Computed values

At the SG4 level, Al4PAs2Sb(100) (I-42m) (5.7 Å thin film) shows an electron affinity of 4.73 eV.

At the vdW-DF-C09 level, the (001) surface of ZnVO3 (P-1) (15.0 Å film) shows an electron affinity of 4.18 eV.

At the r2SCAN+rVV10 level, TlSe-type thallium monosulfide(100) (11.5 Å thin film) shows an electron affinity of 4.60 eV.

According to DFT-PBEsol, CuSiAsS(11-20) (R3m) (9.4 Å thin film) has an electron affinity of 4.90 eV.

According to DFT-PBEsol, Ge2Si3(001) (C2/c) (H-passivated thin film, t = 9.3 Å) has an electron affinity of 3.54 eV.

According to r2SCAN-L, a (100)-oriented surface of PdF4 (palladium tetrafluoride) (Fdd2) (11.5 Å thin film) has an electron affinity of 8.58 eV.

At the rVV10 level, rock-salt strontium sulphide(110) (Fm-3m) (10.6 Å thin film) shows an electron affinity of 2.41 eV.

At the DFT (LDA) level, the (10-10) surface of Cs2SnCl6 (P-3m1) (6.2 Å film) shows an electron affinity of 3.47 eV.

At the rMS-RPBEl level, In2AlAs3(110) (C2221) (5.6 Å thin film) (remark: doubtful: the cells may differ in a second way, such as a distortion that only some of them made, so their differences needn't come from the stated change) shows an electron affinity of 3.71 eV.

According to N12, the (100) surface of Tl2HSBr (P21/m) (6.0 Å film) has an electron affinity of 2.38 eV.

According to HISS, the (11-20) surface of RbBiF6 (R-3) (15.7 Å film) has an electron affinity of 6.10 eV.

According to r2SCAN+D3(BJ), a free-standing 2D crystal of HfZrS2Se2 (Pm) (2L) (remark: doubtful) has an electron affinity of 5.08 eV.

According to HISS+SOC, Cd5S4Se(100) (I-4) (18.6 Å thin film) has an electron affinity of 4.74 eV.

At the hybrid DFT (HSE06) level, a (001)-oriented surface of ZnAs2 (zinc diarsenide) (P43212) (14.5 Å thin film) shows an electron affinity of 3.28 eV.

According to HSE06+D3, a free-standing 2D crystal of HfSn2S3Se3 (R3) (2L) (remark: doubtful) has an electron affinity of 5.42 eV.

At the hybrid DFT (HSE06) level, InSnBr3(11-20) (R3c) (4.0 Å thin film) shows an electron affinity of 2.52 eV.

At the HISS level, rhombohedral neodymium oxyfluoride(0001) (R-3m) (13.0 Å thin film) shows an electron affinity of 1.20 eV.

At the rev-vdW-DF2 level, a free-standing 2D crystal of orthorhombic germanium monosulfide (Pnma) (4L) shows an electron affinity of 3.79 eV. Experimentally, GeS (Pnma) has an electron affinity of 4.11 eV (photoemission ionisation energy minus band gap).

At the rVV10 level, a sheet of CuAsF5 (C2/c) (1 layer) (remark: not the ground state) shows an electron affinity of 7.57 eV.

According to HSE06+D3(BJ), a free-standing 2D crystal of CDW phase of 1T-titanium diselenide (2L) (remark: doubtful) has an electron affinity of 5.25 eV.

According to mBEEF, ZnGa4As4S(11-20) (R3m) (7.9 Å thin film) has an electron affinity of 3.95 eV.

According to hybrid DFT (HSE06), Cs2NaTiCl6(110) (Fm-3m) (7.3 Å thin film) has an electron affinity of 3.09 eV.

According to SCAN+rVV10, Pb3SnS4(010) (P21/m) (8.3 Å thin film) has an electron affinity of 3.32 eV.

According to HSE12s, the (010) surface of alpha-PbO2 (Pbcn) (8.9 Å film) has an electron affinity of 7.31 eV.